DFT results

## VMo (space group #221), superlattice with a 1 + 1 repeat
PET-OMAD-S (machine-learned potential) results
cell volume per atom: 14.0 A^3/atom

## AlN (aluminum nitride) (space group #225), biaxially strained by +1% in the (001) plane
WC results
cell volume per atom: 8.4 A^3/atom
experiment: unstrained AlN (P63mc): volume = 10.43 Å³/atom (diffraction)

## half-Heusler TaRuSb, uniaxial [001] strain of +2.4%
r²SCAN results
cell volume per atom: 19.6 A^3/atom

## ZrCo3Al2 (space group P4/mmm)
SevenNet-0 (machine-learned potential) results
cell volume per atom: 13.3 A^3/atom

## NbAgAu (space group P63/mmc)
PBEsol results
cell volume per atom: 16.7 A^3/atom

## Li3H2F (space group #164)
PET-MAD-S 1.6 (machine-learned potential) results
cell volume per atom: 8.0 A^3/atom

## Sr2AgGa3 (space group #187)
r²SCAN results
cell volume per atom: 25.9 A^3/atom

## SrIn2O4 (space group Pnma), -2% biaxial strain in the (010) plane
r²SCAN results
cell volume per atom: 12.9 A^3/atom
experiment: unstrained SrIn2O4 (Pnma): volume = 13.10 Å³/atom (diffraction)

## Hf2AlN3 (space group #71)
BEEF-vdW results
cell volume per atom: 10.8 A^3/atom

## CsCl-type ruthenium aluminide
WC results
cell volume per atom: 13.3 A^3/atom
experiment: volume = 13.39 Å³/atom (diffraction)

## Si3C (space group #156), at 15 gigapascals
SCAN results
cell volume per atom: 13.2 A^3/atom

## Ir7Ga (space group #225)
PET-OMat-S (machine-learned potential) results
cell volume per atom: 14.5 A^3/atom